| compound | symmetry | case | functional | remark | volume per atom [Å³/atom] | experiment |
|---|---|---|---|---|---|---|
| Hf3Ru3BiAs2 | P3 | +1.5% biaxial strain in the (0001) plane | GGA-PBEsol | - | 17.3 | - |
| hexagonal MnB₂ | No. 191 | biaxial ε∥ = -3.6%, (112̄0) plane | MACE-MPA-0 (machine-learned potential) | not the ground state | 6.8 | unstrained MnB2 (P6/mmm): volume = 7.92 Å³/atom (diffraction) |
| Hf3TiN4 | R-3m | +1% biaxial strain in the (0001) plane | r²SCAN | - | 11.2 | - |
| tetragonal RbKPb₂Cl₆ | No. 123 | - | MACE-MPA-0 (machine-learned potential) | - | 37.3 | - |
| monoclinic HgGaS₂Cl | No. 10 | - | optB88-vdW | doubtful: it relaxed to a cell whose proportions differ from the given one's by over 8% | 24.3 | - |
| orthorhombic BaSrZrTiO₆ | No. 25 | biaxial ε∥ = +4.5%, (001) plane | r²SCAN | - | 14.4 | - |
| VFe2Co | P4/mmm | - | GGA-PBEsol | doubtful | 11.1 | - |
| cubic diamond (C) | - | ε_[001] = -2%, uniaxial | non-SCC DFTB (tight binding) | - | 5.6 | unstrained C (Fd-3m): volume = 5.67 Å³/atom (303 K, diffraction) |
| Y2TaNbO8 | P-4m2 | -1.5% biaxial strain in the (100) plane | GGA-PBEsol | - | 14.3 | - |
| wurtzite MgO | - | biaxial ε∥ = -2%, (101̄0) plane | PET-OMAD-S (machine-learned potential) | - | 11.7 | unstrained MgO (Fm-3m): volume = 9.35 Å³/atom (300 K, diffraction) |
| FeNiO2 | C2/m | -0.75% uniaxial strain along [010] | GGA-PBEsol | - | 9.1 | - |
| trigonal Li₂MnF₆ | No. 164 | - | MACE-MPA-0 (machine-learned potential) | - | 10.9 | volume = 10.44 Å³/atom (diffraction) |